Calculated properties

PdSe6Cl2 (P21/c) / r2SCAN+rVV10 / formation energy: -0.27 eV/atom
Li2Fe2P3O11 (Amm2, no. 38) / r2SCAN+U / formation energy: -2.34 eV/atom
Ba4Lu2Ti2O11 (R-3m) / HSE06 / formation energy: -3.26 eV/atom
SmLiB4O8 (P2_12_12, no. 18) / r2SCAN+rVV10 / formation energy: -2.83 eV/atom
MnKCl3 (Pnma, no. 62) / r2SCAN+U / formation energy: -1.90 eV/atom; vs lab value: MnKCl3 (phase not stated): formation enthalpy -223.4 kcal/mol, or -1.938 eV/atom (298 K, solution calorimetry)
Hf3MgLiF15 (Pm, no. 6), no spin / r²SCAN / formation energy: -3.82 eV/atom
Zr2YbO5 (Cmcm, no. 63) / r²SCAN / formation energy: -3.60 eV/atom
BaH2 (Fm-3m, no. 225) / r²SCAN / formation energy: -0.60 eV/atom; vs lab value: BaH2 (Pnma): formation enthalpy -190.1 kJ/mol (298.15 K, direct hydrogenation calorimetry of Ba)
IrMnCa2O6 (P2_1/c, no. 14) / r²SCAN / formation energy: -2.23 eV/atom
TiAlLaO5 (C2/m, no. 12) / r²SCAN / formation energy: -3.44 eV/atom
SiN2 (Pa-3) / PBE / formation energy: -0.46 eV/atom
U5Si3C (P6_3/mcm, no. 193), no spin / r²SCAN / formation energy: -0.21 eV/atom